crystal  symmetry  case  theory  remark  result  measured
MgCu  P4mm  -  PBEsol  -  volume 15.5 Å³/atom  -
monoclinic Ti4GeSi7  C2  -1.2% uniaxial strain along [001]  PBEsol  -  density of states within about 0.4 eV of the Fermi level 0.357 states/eV per atom  -
orthorhombic AlGa2As3  Imm2  -  GFN1-xTB (tight binding)  -  bulk modulus 59 GPa  -
trigonal PtK2C2  P-3m1  -2% biaxial strain in the (0001) plane  GLLB-SC  doubtful: the differences between the cells may be largely numerical noise or rounding  hole mass (harmonic mean over directions) 0.566 m_e  -
tetragonal HZO (HfZrO4)  P-4m2  -1% uniaxial strain along [001]  LDA  -  calculated band gap 4.03 eV  -
orthorhombic MoPAs  Cmc2_1  +2.4% uniaxial strain along [100]  r²SCAN  -  density of states within about 0.2 eV of the Fermi level 0.182 states/eV per atom; energy relative to the unstrained cell 6.566 meV/atom; uniaxial stress, positive in tension 5.504 GPa  -
antiperovskite RhFe3N  -  +1% biaxial strain in the (001) plane  r²SCAN  -  density of states within about 0.2 eV of the Fermi level 0.658 states/eV per atom; spin polarisation near the Fermi level -78.73 %; largest spin moment on one atom 2.948 μB  -
tetragonal Al5P3As2  I-4m2  -  GFN1-xTB (tight binding)  without LO-TO splitting  highest zone-center phonon frequency 425 cm-1  -
cubic KCsO  F-43m  -  MACE-MPA-0 (machine-learned potential)  -  elastic constant C11 66.76 GPa; elastic constant C12 10.09 GPa; elastic constant C44 -4.65 GPa  -
monoclinic Ga2Cu2S3Se  Pc  -  PET-OMat-S+D3(BJ) (machine-learned potential)  -  shear modulus (Hill average) 33.04 GPa; Young's modulus (Hill average) 87.20 GPa; highest zone-centre vibration of the computed cell 353.0 cm⁻¹; energy relative to the C2 order with 50% unlike pairs 1.194 meV/atom  -
Rh  Fm-3m  -  r²SCAN  -  density of states within about 0.2 eV of the Fermi level 1.250 states/eV per atom; mean Fermi velocity 6.354 10⁵ m/s; shear modulus (Hill average) 163.7 GPa; Young's modulus (Hill average) 411.8 GPa; elastic constant C11 447.3 GPa; elastic constant C12 201.4 GPa  shear modulus 153 GPa, Young's modulus 379 GPa (fcc), C11 413 GPa (single crystal), C12 194 GPa (fcc, 300 K)
monoclinic SnZn2GeN4  Pc  -2% uniaxial strain along [100]  PBEsol  -  lattice constant a 5.228 Å; lattice constant b 6.617 Å; lattice constant c 5.655 Å; density 6.419 g/cm³; mean distance to the nearest neighbour 1.939 Å; shortest distance from Ge to its first shell of neighbours 1.851 Å  -
trigonal Ba2OS  P3m1  -  HSE06  -  calculated band gap 3.34 eV  -
orthorhombic Fe6CoMn  Pmm2  -  MACE-MPA-0 (machine-learned potential)  -  formation energy 0.10 eV/atom  -
rhombohedral ZnHg3SeTe3  R3m  -  PET-MAD-S 1.6 (machine-learned potential)  -  shear modulus (Hill average) 10.93 GPa; Young's modulus (Hill average) 30.17 GPa; elastic constant C11 62.46 GPa; elastic constant C12 31.96 GPa; elastic constant C13 28.27 GPa; elastic constant C33 78.26 GPa  -
monoclinic Al3GaO6  Pm  +0.8% biaxial strain in the (001) plane  HSE06@PBE  -  calculated smallest direct gap 4.972 eV  Al3GaO6 (alloy, R-3c): band gap 7.88 eV (film, XPS energy-loss onset)
Ga3AlP3As  Cm  +3% uniaxial strain along [010]  PBEsol  -  volume 21.1 Å³/atom  -
rhombohedral GaTlZnO4  R3m  at 3 GPa  SCAN  -  hole mass (harmonic mean over directions) 0.874 m_e  -
orthorhombic germanium(IV) sulfide (GeS2)  Ibam  +2.4% biaxial strain in the (001) plane  PET-OMat-S+D3(BJ) (machine-learned potential)  doubtful: it relaxed to a cell whose proportions differ from the given one's by over 8%  volume 26.9 Å³/atom  unstrained GeS2 (I-42d): volume 22.88 Å³/atom (diffraction)
trigonal Mn2YSb2  P-3m1  -  PET-OMat-S (machine-learned potential)  -  bulk modulus 49 GPa  -
beta-silicon nitride  P6_3/m  +1% biaxial strain in the (0001) plane  GFN1-xTB (tight binding)  -  hole mass (harmonic mean over directions) 1.759 m_e; energy relative to the unstrained cell 2.897 meV/atom; mean in-plane stress, positive in tension 4.040 GPa  -
ZnGaAlO4  Imma  -  r²SCAN  -  formation energy -2.45 eV/atom  -
Ga8SnGeO16  P-1  -3% biaxial strain in the (010) plane, other dimensions held  r²SCAN  -  mean electron effective mass 0.30 m_e  -
InFe3O6  R3  -  PET-OMat-S (machine-learned potential)  without LO-TO splitting  highest zone-center phonon frequency 614 cm-1  -
rhombohedral GaAuO2  R-3m  -  revTPSS  doubtful: it includes the strain energy of another functional's geometry  formation energy -1.15 eV/atom  -
VSnS4  P2/m  -  HSEsol  not the ground state  largest spin moment on one atom 1.137 μB  -
magnesium iodide (MgI2)  -  two-dimensional (2D) nanosheet, -0.8% uniaxial strain in its plane, at right angles to a shortest lattice vector  vdW-DF-cx  -  energy relative to the unstrained cell 0.285 meV/atom; uniaxial stress, positive in tension -0.231 N/m  -
tetragonal Cu2NiCo  P4mm  -  PBEsol  -  density of states within about 0.2 eV of the Fermi level 0.722 states/eV per atom; spin polarisation near the Fermi level -53.33 %; largest spin moment on one atom 1.575 μB; Drude plasma energy (mean over directions) 5.832 eV; Drude plasma energy (in the basal plane) 5.948 eV; Drude plasma energy (along c) 5.593 eV  -
trigonal Al5GaP6  P3m1  on the lattice of GaAl5As6  HSE06@PBE  -  calculated smallest direct gap 2.214 eV  -
tetragonal Cu3Pt2Co3  P-4m2  -  BLYP  -  density of states within about 0.2 eV of the Fermi level 1.091 states/eV per atom; spin polarisation near the Fermi level -67.19 %; largest spin moment on one atom 1.742 μB  -
hexagonal Ag2La  P6/mmm  on the lattice of LaCu2  PBEsol  -  mean distance to the nearest neighbour 2.685 Å; mean distance from the Ag site to its 3 nearest neighbours 2.475 Å  -
orthorhombic SnGeSi2O8  Pmmm  -  PBEsol  -  formation energy -2.15 eV/atom  -